Computed values

ZnMg₂As₂ (P3m1, no. 156) was studied in evGW0 from r2SCAN, where its minimum direct band gap (evGW0) equals 1.69 eV.

InZnAsTe (Pmn2₁, no. 31) was studied in evGW0 from r2SCAN, where its minimum direct band gap (evGW0) equals 1.40 eV.

ZnYCsTe₃ (Cmcm, no. 63) was studied in evGW0 from r2SCAN, where its minimum direct band gap (evGW0) equals 2.95 eV.

low-pressure magnesium boronitride was studied in evGW0 from r2SCAN, where its minimum direct band gap (evGW0) equals 3.51 eV.

double perovskite strontium magnesium tungstate (I4/m, no. 87) was studied in evGW0 from r2SCAN, where its minimum direct band gap (evGW0) equals 5.46 eV. Experimentally, Sr2MgWO6 (I4/m) has an optical gap of 3.6 eV (at room temperature, from the onset of optical absorption).

Within evGW0 from r2SCAN, triclinic CaSi₂O₅ is found to have a minimum direct band gap (evGW0) of 8.91 eV.

Within evGW0 from r2SCAN, CsCd4As3 (P4/mmm) is found to have a minimum direct band gap (evGW0) of 0.94 eV.

SnTi₄O₁₀ (P-1, no. 2) was studied in evGW0 from r2SCAN, where its minimum direct band gap (evGW0) equals 3.90 eV.